First-principles data

1. RbLiMg3O4 (Cm, no. 8): HSE06 calculated band gap 5.15 eV
2. Li6AsP (P-6m2, no. 187), 1 + 1 superlattice: PBEsol (remark: doubtful) mean lattice thermal conductivity at 300 K 2.654 W/(m K), lattice thermal conductivity across the c axis at 300 K 2.784 W/(m K), lattice thermal conductivity along the c axis at 300 K 2.395 W/(m K), mean lattice thermal conductivity at 300 K with a single isotope of each element 2.668 W/(m K)
3. Ta2VMo3 (P4/mmm, no. 123), on the lattice of Ta2NbMo3: PBEsol resistivity at 300 K 6.5 μΩ cm
4. rock-salt magnesium telluride, at 2 GPa: GAM volume 26.5 Å³ per atom [experiment: MgTe (P63mc) at ambient pressure: volume = 32.42 Å³/atom (diffraction)]